First-principles data

Compound; Symmetry; Case; Theory; Remark; Computed electronic band gap [eV]; lab value
PtPdGe2; Pmn21; +1.5% biaxial strain in the (001) plane, other dimensions held; PBEsol; -; 0.00; -
MgHgPb2As4; I-4; +1% biaxial strain in the (001) plane, other dimensions held; HSE06; -; 0.00; -
Ba2La2Cu2Se3S3; Pm; +4.5% biaxial strain in the (001) plane; HSE06; -; 2.01; -
Na2MgI4; Cmmm; -; PBEsol; -; 3.43; -
copper germanium telluride (Cu2GeTe3); Cc; -; HSE06; doubtful; 0.31; -
Al3N2As; I-4m2; +1.5% biaxial strain in the (001) plane; PBEsol; -; 0.00; -
InSc2Al4N7; R3m; -; rSCAN; -; 1.98; -
cubic tin dioxide; Pa-3; -; LDA; -; 0.82; SnO2 (P42/mnm): band gap = 3.59 eV
NaNdSe2; R-3m; -; r2SCAN; doubtful: the cells may be in different spin or electronic states, so their differences needn't come from the stated change; 1.54; -
8H-zinc sulfide; -; -; PBEsol+D3(BJ); -; 1.94; band gap = 3.83 eV (8H)
Ge2Cd2S3Te; Cm; -; r2SCAN; -; 0.25; -
A15-type V3Ge; -; +3% uniaxial strain along [110]; r2SCAN; -; 0.00; unstrained V3Ge (A15, Pm-3n): band gap = 0 eV (a metal, no gap)
Ba2Cu2AsSbF2; P4mm; -; optB88-vdW; -; 0.00; -
Ir4Mn; C2/m; at 2 GPa; r2SCAN; -; 0.00; -
La3Y2LuO9; P3m1; -; HSE06; -; 4.97; -
Y2TeS; P63/mmc; -; BEEF-vdW; -; 0.00; -
Ga8Te3Se; Amm2; -; HISS; -; 0.00; -
Al5Te6; C2/m; -; HSE06; -; 0.00; -
Ca3Lu3As2PS3; Cm; -; ωB97X; -; 5.26; -
C3H3BrN2O3; P2_1/m; +0.5% biaxial strain in the (001) plane; r²SCAN+D3(BJ); -; 3.34; -
NbVMo4; P21/m; +1.2% biaxial strain in the (001) plane; PBEsol; -; 0.00; -
RuCu4Ni4; I4/mmm; -; HSE06; -; 0.00; -
ordered ZnS0.6Se0.4; R3m; -2.25% uniaxial strain along [0001]; r²SCANh; -; 2.78; -
Lu3CuO6; P-1; +1.5% uniaxial strain along [010]; HSE06; -; 1.85; -
boron oxide-I; -; -3% uniaxial strain along [0001]; LDA; -; 6.25; unstrained B2O3 (α, hexagonal, P3121): band gap = 9.0 eV
In2AlB2N5; R3m; -; LAK; -; 1.22; -
PbBi2S4; R-3m; -2% biaxial strain in the (0001) plane; evGW@r²SCAN; -; 1.36; -
PtO; P42/m; -; OFR2; -; 0.00; PtO (phase not stated): band gap = 1.3 eV (anodic passive film on the metal)
rubidium lead bromide (RbPbBr3); R-3c; -; DD-RSH-CAM; -; 3.68; -
CoSnCl6; R-3; -; HSE06; -; 3.36; -
Sr2BiAsO2Te3; Cm; on the lattice of Sr2BiSbO2Te3; r²SCAN+rVV10; -; 0.91; -
Sn3Ni2; P-3m1; -; optB88-vdW+SOC; -; 0.00; -